Formula, Space group, Theory, Calculated minimum vertical band gap in the presence of SOC [eV], observed
Bi2Cl8CsCu, "P-1, #2", r²SCAN+rVV10, 1.29, -
BiSiTe3, P-31m, r²SCAN+rVV10, 0.24, BiSiTe3 (R-3): band gap = 0.25 eV (infrared absorption edge)